First-principles data

| formula | space group | case | observed | functional | remark | result |
|---|---|---|---|---|---|---|
| InGaSb2 | P3m1, No. 156 | +1% strain applied along the [11-20] axis | - | PET-OMat-S (machine-learned potential) | - | strain energy E_s 0.502 meV/atom; applied uniaxial stress (σ > 0 for tension) 0.515 GPa |
| Hf2SiGe | C2/m, No. 12 | - | - | DFT (PBEsol) | - | calculated band-gap energy 0.00 eV |
| IrMnO4 | Cmmm, No. 65 | - | - | DFT (PBEsol) | not the ground state | total magnetic moment per atom 0.35 Bohr magnetons per atom |
| NiCu2Al | Cmmm, No. 65 | - | - | DFT (PBE) | - | atomic volume 12.3 A^3/atom |
| Bi2Al4O9 | Pbam | +2% uniaxial strain along [010] | - | r2SCAN meta-GGA | - | electron effective mass 0.58 m₀ |
| InNaO | P4/mmm, No. 123 | - | - | DFT-LDA | - | N(E) within ~0.2 eV of E_F 0.215 states/eV per atom; mean magnitude of the group velocity on the Fermi surface 6.181 10⁵ m/s; polycrystalline shear modulus in the Voigt-Reuss-Hill approximation 42.60 GPa; Hill-averaged Young's modulus 104.0 GPa; elastic stiffness c11 87.93 GPa; elastic stiffness c12 34.79 GPa |
| hcp metallic rhodium | P63/mmc, No. 194 | pressurized to 4.5 GPa | Rh (Fm-3m) at ambient pressure: volume = 13.75 Å³/atom (diffraction) | DFT (PBEsol) | - | atomic volume 13.5 A^3/atom |
| GeSi3O8 | C2/m | at 4 GPa | - | HSE06@PBE | - | calculated band-gap energy 6.11 eV |
| Ni6SbSe2 | I4mm, No. 107 | lattice fixed to that of Ni6SbTe2 | - | DFT (PBEsol) | - | mean nearest-neighbor separation 2.441 Å; first-shell ⟨d⟩ at the Se site 2.477 Å |
| Zn3InScO6 | R3m, No. 160 | +1% strain applied along the [11-20] axis | - | r2SCAN meta-GGA | - | electron effective mass 0.31 m₀ |
| Mg3HgSeTe3 | R3m, No. 160 | - | - | revTPSS | - | calculated min. direct gap 1.020 eV |
| TiNiSi4 | F222 | at 20 GPa | - | DFT (PBEsol) | - | N(E) within ~0.2 eV of E_F 0.528 states/eV per atom |